First-principles data

PBE0@PBE run on rock salt MgO, -0.8% uniaxial strain along [111] finished: computed band gap = 7.59 eV [expt.: unstrained MgO (Fm-3m): band gap = 7.8 eV]
PBE+D3(BJ) run on WZrS4 (space group P-6m2) finished: bulk modulus = 54 GPa
PW91 run on cubic TaN finished: volume = 10.8 Å³ per atom [expt.: TaN (P6/mmm): volume = 11.28 Å³/atom (diffraction)]
MACE-MPA-0 (machine-learned potential) run on Nb4MnC2S4 (space group P2/m), +2% uniaxial strain along [100] finished: volume = 15.3 Å³ per atom
DFT (PBEsol) run on Li2TaNbO6 (space group Amm2), -0.75% biaxial strain in the (100) plane finished: energy relative to the unstrained cell = 0.781 meV/atom, mean in-plane stress, positive in tension = -0.874 GPa
AM05 run on ordered Ge0.625Si0.375 (space group Cm) finished: volume = 22.0 Å³ per atom
MACE-MPA-0 (machine-learned potential) run on Fe8Co7Ni (space group P4/mmm) finished: volume = 11.7 Å³ per atom
WC run on KYS2 (space group R-3m), +1% uniaxial strain along [11-20] finished: energy relative to the unstrained cell = 0.633 meV/atom, uniaxial stress, positive in tension = 0.799 GPa
r2SCAN meta-GGA run on TiMoVN3 (space group Imm2) finished: volume = 9.5 Å³ per atom
DFT (PBE) run on WN (space group P63mc) finished: bulk modulus = 301 GPa [expt.: WN (P-6m2): bulk modulus = 342 GPa (powder, hydrostatic volume compression)]
DFT (PBE) run on VSiC2 (space group P63mc) finished: density = 3.849 g/cm³, mean distance to the nearest neighbour = 1.915 Å, lattice constant a = 3.121 Å, lattice constant c = 10.54 Å, mean distance from the V site to its 4 nearest neighbours = 1.968 Å
r²SCAN+rVV10 run on ScAgBr4 (space group P2/m) finished: hole mass (harmonic mean over directions) = 1.048 m_e
PBE+U run on Na2Li3VO5 (space group C2/c) finished: net magnetic moment = 0.00 μB per atom
Stillinger-Weber (force field) run on ordered ZnS0.5Te0.5 (space group P3m1), -2.25% uniaxial strain along [1-100] finished: volume = 24.0 Å³ per atom
r²SCAN+D3(BJ) run on orthorhombic perovskite CdSnO3 (remark: doubtful: it includes the strain energy of another functional's geometry) finished: formation energy = -1.74 eV per atom
SevenNet-l3i5 (machine-learned potential) run on TaMoN2 (space group P3m1) finished: volume = 10.5 Å³ per atom